[r2SCAN] GdHfRh2 [P4/mmm, No. 123]: V/N = 18.8 Å^3/atom
[HSE06] AuIn32As7P24 [Cmm2, No. 35]: theoretical band gap = 0.64 eV
[r²SCAN+U+rVV10] rhombohedral antimony telluride: shear modulus = 20 GPa, Young modulus = 50 GPa [experiment: shear modulus 18 GPa (polycrystal, 300 K, resonant ultrasound), Young's modulus 45 GPa (polycrystal, 300 K, resonant ultrasound)]
[r2SCAN] Ni2CrS4 [Imma, No. 74] (remark: with most of the surface rearranged): elongation of the Wulff shape = 1.022, equilibrium crystal shape (ECS) flatness = 1.1, percentage of total facet area from the dominant form in the equilibrium morphology = 45 %, weighted surface energy of the Wulff shape = 0.75 J/m², E_f of a 5 nm nanoparticle = -0.573 eV atom⁻¹, equilibrium crystal shape (ECS) sphericity Ψ = 0.91
[PBEsol] Ti6GaSn [P-6m2, No. 187]: heat of formation = -0.33 eV atom⁻¹
[LDA] osmium monosilicide (2 1 1) surface [Pm-3m, No. 221]: work function Φ = 5.23 eV
[the study of doping limits (r²SCAN, against HSE06's band edges)] Cu2InAlS4 [I-4, No. 82]: n-type dopability limit below the conduction-band minimum (CBM) = 0.48 eV, p-type pinning level E_pin − E_VBM = -0.09 eV, max(n-type doping limit below CBM, p-type doping limit above VBM) = 0.48 eV
[r²SCAN+U] Y3Fe2Ga3O12 [Ia-3d], (100) surface (remark: may be polar): γ_surf = 1.58 J/m²
[r²SCAN+rVV10] Ca4CuGa3 [Pmm2, No. 25]: magnetic moment per atom = 0.00 Bohr magnetons per atom
[r2SCAN] Co3Sn5Ge (1 1 2) surface [C2/m, No. 12]: work function Φ = 4.22 eV
[r2SCAN] V12Sn3Si [Pmmm, No. 47]: heat of formation = -0.20 eV atom⁻¹
[r²SCANh] CuIn3Se5 [P1, No. 1]: theoretical band gap = 1.17 eV [experiment: CuIn3Se5 (phase not stated): band gap 1.18 eV (ordered vacancy compound)]
[r²SCAN+rVV10] CuMg8Cd16Zn7Se32 [C2, No. 5]: theoretical band gap = 0.13 eV
[r2SCAN] Zr4GaN2 [Cmcm, No. 63]: bulk modulus K = 176 GPa
[r2SCAN] Nb4Ni5Sn5 (2 3 1) surface [I-4, No. 82], spin-restricted (remark: may be polar): γ_surf = 1.93 J/m²
[r2SCAN] Ta2TeS3 [P3m1]: shear modulus = 22 GPa, Young modulus = 54 GPa
[r²SCAN+rVV10] Zn2AsN3 [Cmc2_1, No. 36]: magnetic moment per atom = 0.00 Bohr magnetons per atom
[r2SCAN] lanthanum pentaphosphide (0 0 1) surface [P2_1/m, No. 11]: γ_surf = 0.58 J/m²
[r2SCAN] CdRuTe4 [P2/m]: shear modulus = 18 GPa, Young modulus = 47 GPa
[r²SCAN+rVV10] La3InO6 [Cmc21]: heat of formation = -3.26 eV atom⁻¹
[r²SCAN0] Ba3Mg8Sb(PO4)8 [P-1, No. 2] (remark: the magnetic order is undecided): maximum local moment m_max = 0.22 Bohr magnetons, magnetisation μ0M = 0.02 T
[r²SCAN+U] AlW3O8 [P-1]: bulk modulus K = 224 GPa
[r²SCAN+rVV10] Be2SeS [P-4m2], (100) surface: γ_surf = 0.77 J/m²
[r2SCAN] Zr16FeSi7 [I422, No. 97]: maximum local moment m_max = 2.40 Bohr magnetons, magnetisation μ0M = 0.03 T, Fermi-level spin polarization magnitude = 26 %, energy gain of the FM state over the most stable alternative spin configuration = 8 meV per magnetic atom